Calculated properties

| compound | space group | functional | remark | E$_{form}$ [eV atom⁻¹] | lab value |
|---|---|---|---|---|---|
| CdHg$_{4}$Te$_{5}$ | I$\bar{4}$m2, tetragonal | PET-MAD-S 1.6 (machine-learned potential) | - | -0.29 | - |
| Ba2ZrSnO6 | P4/mmm | DFT-PBEsol | - | -2.85 | - |
| Sn3WS6Se2 | P3m1 | r2SCAN+rVV10 | - | -0.49 | - |
| Cd$_{3}$HgZn$_{2}$S$_{6}$ | P3m1, trigonal | DFT-PBEsol | - | -0.60 | - |
| LiBaGaSb2 | I-4m2 | LAK | doubtful: it includes the strain energy of another functional's geometry | -0.68 | - |
| LiRbK2OI2 | I4mm | SevenNet-l3i5 (machine-learned potential) | - | -1.38 | - |
| CsRbNa2Se2 | P4mm | RPA@r2SCAN | - | -1.34 | - |
| Zn$_{8}$SeTe$_{7}$ | P$\bar{4}$m2, tetragonal | PET-OMat-S (machine-learned potential) | - | -0.50 | - |
| Ba2AlTaO6 | Fm-3m | r2SCAN+D3(BJ) | - | -3.35 | - |
| Sc$_{4}$BiSb$_{3}$Te$_{4}$ | I4mm, tetragonal | DFT-HSE06 | - | -0.91 | - |
| Rb$_{2}$LuGaBr$_{5}$Cl | P1, triclinic | DFT-PBEsol | - | -1.72 | - |
| CsRbSnBrCl$_{3}$I$_{2}$ | C2, monoclinic | DFT-r2SCAN | - | -1.53 | - |
| Li$_{2}$MgZnN$_{2}$ | R3m, rhombohedral | DFT-r2SCAN | - | -0.59 | - |
| LaPt$_{2}$Al$_{3}$ | P6/mmm, hexagonal | DFT-HSE06 | - | -1.12 | - |
| Y$_{3}$ZnAl$_{2}$ | P4/mmm, tetragonal | PET-MAD-S 1.6 (machine-learned potential) | - | -0.45 | - |
| Al$_{2}$B$_{2}$PAs$_{3}$ | Cm, monoclinic | MACE-MPA-0 (machine-learned potential) | - | -0.07 | - |
| SrNiMnZn | R3m, rhombohedral | DFT-r2SCAN | - | -0.09 | - |
| Sc7AlN8 | I4/mmm | DFT (LDA) | doubtful: it includes the strain energy of another functional's geometry | -2.25 | - |
| EuAgSeF | P4/nmm, tetragonal | BEEF-vdW | - | -2.05 | - |
| FeMo3Al2 | P3m1 | MACE-MPA-0 (machine-learned potential) | not the ground state | -0.10 | - |
| InAlS$_{2}$ | I2$_{1}$2$_{1}$2$_{1}$, orthorhombic | DFT (LDA) | doubtful: it includes the strain energy of another functional's geometry | -0.74 | - |
| BaAu2PbTe4 | I222 | rev-vdW-DF2 | - | -0.50 | - |
| CaYAu$_{2}$Ga$_{4}$ | Amm2, orthorhombic | DFT-PBEsol | - | -0.68 | - |
| Mo$_{4}$Pt$_{3}$Ir | Cmm2, orthorhombic | r2SCAN+rVV10 | doubtful: it includes the strain energy of another functional's geometry | -0.37 | - |
| In2GaAl3Sb6 | P3m1 | DFT (LDA) | doubtful: it includes the strain energy of another functional's geometry | -0.09 | - |
| Mg$_{4}$CoPt$_{3}$Sb$_{4}$ | P$\bar{4}$3m, cubic | r2SCAN+rVV10 | doubtful: it includes the strain energy of another functional's geometry | -0.62 | - |
| Li5InO4 | C2/m | r2SCAN+D3(BJ) | doubtful: it includes the strain energy of another functional's geometry | -1.93 | - |
| CsLi$_{2}$SbBr$_{6}$ | R$\bar{3}$, rhombohedral | DFT-PBEsol | - | -1.38 | - |
| AgCuHgSiTe4 | I-4 | DFT-r2SCAN | - | -0.14 | - |
| FeB-type titanium monosilicide | Pnma, orthorhombic | WC | doubtful: it includes the strain energy of another functional's geometry | -0.82 | formation enthalpy = -145 kJ/mol (direct reaction calorimetry) |
| ScGe2SbSe4S | Cm | DFT-HSE06 | - | -0.67 | - |
| SrCaAu$_{2}$Ga$_{2}$ | P$\bar{3}$m1, trigonal | DFT-HSE06 | - | -0.66 | - |